Calculated properties

CeRhZn2In3 (space group P-4m2, no. 115) by MACE-MPA-0 (machine-learned potential) -> frequency of the lowest Γ-point optical mode (negative values denote imaginary frequencies) 64.03 cm-1
C3Si (space group P-4m2, no. 115), -2% isotropic strain within the (001) plane by RPBE (remark: without LO-TO splitting) -> highest phonon wavenumber at q = 0 (without LO–TO splitting) 1052 cm-1
Ta2NbWMo2 (space group Cmm2, no. 35), +1% isotropic strain within the (100) plane by GGA-PBEsol -> cell volume per atom 16.6 Å3/atom
WReO6 (space group P4/mmm, no. 123), +1.5% isotropic strain within the (110) plane by PET-MAD-S 1.6 (machine-learned potential) -> cell volume per atom 13.7 Å3/atom
RuCo5 (space group P2/m, no. 10), ε = +1% along [010], all other strain components zero by GGA-PBE -> theoretical E_gap 0.00 eV
HTlO2 (space group Pa-3) by PET-OMat-S+D3(BJ) (machine-learned potential) -> polycrystalline longitudinal sound velocity 4.286 km/s, v_t (polycrystal) 1.948 km/s, Debye temperature Θ_D from the average sound velocity 295.5 K
In3P2As (space group P3m1, no. 156) by GGA-PBEsol -> a-axis lattice constant 4.206 Å, cell parameter along the c axis 10.30 Å, volumetric mass density 5.065 g cm⁻³, mean NN distance 2.559 Å
Ba2ZnTeO6 (space group Fm-3m, no. 225), -2% isotropic strain within the (001) plane by GGA-PBEsol (remark: doubtful) -> hole effective mass m_h* harmonically averaged over directions 1.096 m_e
Ti2Ru4PtAl3 (space group R3m, no. 160), uniaxial strain ε = -3% along [0001] by r²SCAN -> mean strain normal to the load axis 0.859 %
LaFeO3 (lanthanum ferrite) (space group Pm-3m, no. 221) by GGA-PBE -> cell volume per atom 11.6 Å3/atom; vs experiment: LaFeO3 (Pnma): volume = 12.11 Å³/atom (diffraction)
B2 RuAl (space group Pm-3m) by DFT-LDA -> mean density of states in a window of roughly ±0.2 eV centred on E_F 0.757 states/eV per atom, mean Fermi speed 5.803 10⁵ m/s, VRH shear modulus G 118.0 GPa, E_VRH 302.8 GPa, elastic stiffness c11 353.8 GPa, elastic stiffness c12 171.3 GPa; vs experiment: shear modulus = 106 GPa (polycrystal, experimental column of Table 8), Young's modulus = 271 GPa (polycrystal, experimental column of Table 8)
BaPbSn2O6 (space group Pmm2, no. 25) by GGA-PBE -> longest Sn bond length in the first coordination shell 2.121 Å
SbOBr3 (space group C2/m) by r²SCAN+D3(BJ) -> cell volume per atom 25.2 Å3/atom
ScAlN2 (space group P4/mmm, no. 123) by GGA-PBEsol -> volumetric mass density 4.182 g cm⁻³, mean NN distance 2.145 Å, a-axis lattice constant 3.034 Å, cell parameter along the c axis 4.311 Å, mean distance between the aluminum site and the 6 closest atoms 2.149 Å
rock-salt rubidium iodide (space group Fm-3m, no. 225) by GW (G0W0 from PBE) -> theoretical smallest valence-to-conduction band gap at the same k-point 5.977 eV; vs experiment: band gap = 6.1 eV (rocksalt)
InGaAlN3 (space group P3m1), +3.6% uniaxial strain along [0001] by PET-MAD-S 1.6 (machine-learned potential) -> cell volume per atom 12.6 Å3/atom